Calculated properties

We ran PBEsol on Sn₆C₅ (tin carbide) (C2/m) and found that its formation energy is 1.13 eV per atom. We ran PET-OMat-S+D3(BJ) (machine-learned potential) on InB₃N₄ (Imm2) and found that its lowest optical phonon at the zone centre (negative if imaginary) is -306.9 cm⁻¹. We ran PBEsol on YVO₃ (yttrium vanadium oxide) (Pnma) (started as P21/c) and found that its volume is 10.9 Å³ per atom. As measured, it has a volume of 11.14 Å³/atom (diffraction). When NiVTe₄ (nickel vanadium telluride) (P2₁/m) (-2.4% uniaxial strain along [010]) is calculated with PBEsol, the calculated band gap is 0.00 eV. We ran SCAN on ZrNb₄C₂N₃ (R3m) and found that its density of states within about 0.2 eV of the Fermi level is 0.385 states/eV per atom. When Li₂BiAsF₁₂ (P-1) is calculated with PBE, the formation energy is -2.27 eV per atom. When GaVC₂ (gallium vanadium carbide) (P3m1) (-1.5% uniaxial strain along [0001]) is calculated with PBE, the hole mass (harmonic mean over directions) is 0.738 m_e, the energy relative to the unstrained cell is 1.892 meV/atom and the uniaxial stress, positive in tension is -3.225 GPa. When GdCoSb (Pnma) is calculated with PBE+U, the volume is 20.7 Å³ per atom. We ran PBE on ZrReCo intermetallic (Amm2) and found that its formation energy is -0.32 eV per atom. When MoSTe (F-43m) is calculated with PET-MAD-S 1.6 (machine-learned potential), the bulk modulus is 52 GPa. When MoTaSTe3 (P3m1) (on the lattice of MoVSTe3) is calculated with PBE+D3(BJ), the density of states within about 0.2 eV of the Fermi level is 0.639 states/eV per atom. When O3-NaScO₂ (+3% biaxial strain in the (0001) plane) is calculated with GW (G0W0 from PBEsol), the calculated smallest direct gap is 6.592 eV. We ran PBE on BaPbTi₂O₆ (barium lead titanium oxide) (Imm2) (-1.5% biaxial strain in the (001) plane) and found that its lattice constant a is 5.666 Å, its lattice constant b is 7.750 Å, its lattice constant c is 5.924 Å, its density is 6.846 g/cm³, its mean distance to the nearest neighbour is 2.015 Å and its shortest distance from Ti to its first shell of neighbours is 1.835 Å. When WMo₆C₇ (tungsten molybdenum carbide) (P-6m2) (-0.8% biaxial strain in the (11-20) plane) is calculated with r2SCAN, the density of states within about 0.4 eV of the Fermi level is 0.198 states/eV per atom, the energy relative to the unstrained cell is 3.445 meV/atom and the mean in-plane stress, positive in tension is -6.654 GPa. We ran CHGNet 0.3.0 (machine-learned potential) on CuMnO₂ (copper manganese oxide) (P-1) and found that its volume is 12.1 Å³ per atom. Measurements on CuMnO2 (C2/m) find a volume of 11.38 Å³/atom (diffraction). We ran LDA on Y₂AlSi₂ (yttrium aluminum silicide) (Immm) (+4.5% uniaxial strain along [010]) and found that its calculated band gap is 0.00 eV.